Calculated properties

* MoS2, sheet: DFT (r2SCAN) theoretical band gap 1.7 eV
* Pb2CoWS6 in Fm-3m, at 8 GPa: AM05 (remark: doubtful) N(E) within ~0.2 eV of E_F 0.561 states/eV per atom, spin polarization near E_F 19.65 %
* hexagonal Ti6FeTeS in P-6: LAK (remark: doubtful: it includes the strain energy of another functional's geometry) formation energy per atom -0.4 eV per atom
* CsW3Cl9 in P-3, +1.6% biaxial strain in the (0001) plane: DFT (r2SCAN) ε_zz (z normal to the (0001) plane) -1.053 %
* AlNbO4 in Pbcn, +1.2% biaxial strain in the (001) plane: DFT-PBEsol cell volume per atom 10 Å³ per atom
* Al3GaP2As2 in Fmm2: GW (G0W0@PBEsol) theoretical lowest direct bandgap 2.062 eV
* tetragonal ordered Cd0.5Zn0.5Se0.5Te0.5 in I-4m2: Stillinger-Weber (force field) cell volume per atom 28 Å³ per atom
* rhombohedral GeS in R3m, ε_biax = -4.5% in the (0001) plane: optB86b-vdW (remark: without LO-TO splitting) highest Γ-point phonon frequency 254 1/cm
* cubic LaCaAlTiO6 in F-43m: DFT-PBEsol bulk elastic modulus 198 GPa
* orthorhombic Ni2AuIn3 in Cmmm, [010] axis strained uniaxially by +1%: DFT-PBE cell length a 5.620 Å, lattice parameter b 9.265 Å, cell length c 4.486 Å, crystal density 9.367 g cm⁻³, ⟨d_NN⟩ 2.700 Å, shortest Au–neighbor distance in the first coordination shell 2.709 Å
* tetragonal Zr2N in P42/mnm: SCAN N(E) within ~0.2 eV of E_F 0.459 states/eV per atom
* rhombohedral KSbS2 in R-3m: PW91 theoretical band gap 1.0 eV; vs experiment: KSbS2 (C2/c): band gap = 1.67 eV (polycrystal, 300 K, database entry flagged as not calculated)
* Ti4CN3 in R-3m, -3% biaxial strain in the (0001) plane: DFT (r2SCAN) N(E) within ~0.2 eV of E_F 0.343 states/eV per atom
* CuAl2-type FeSn2, spins antiparallel between neighbouring (001) planes: WC N(E) within ~0.4 eV of E_F 1.134 states/eV per atom, largest local magnetic moment (spin contribution) 0.000 Bohr magnetons; vs experiment: FeSn2 (C16 (CuAl2 type), I4/mcm): ordered moment = 1.64 μB (for Fe, 5 K)
* TlPbI3 in Pm-3m: PET-OMAD-S (machine-learned potential) G_Hill 4.89 GPa, E_Hill 13.53 GPa, C11 49.52 GPa, C12 4.57 GPa, C44 0.35 GPa, Poisson's ratio from the Hill-averaged bulk and shear moduli 0.385
* sarcopside-type Ni3P2O8 in P21/c, +2% uniaxial strain along [010]: DFT-PBEsol cell length a 5.745 Å, lattice parameter b 4.757 Å, cell length c 9.992 Å, crystal density 4.452 g cm⁻³, ⟨d_NN⟩ 1.661 Å, shortest Ni–neighbor distance in the first coordination shell 1.987 Å; vs experiment: Ni3P2O8 (P21/c): a = 5.83, b = 4.7, c = 10.107 Å (diffraction, on the paper's own axes)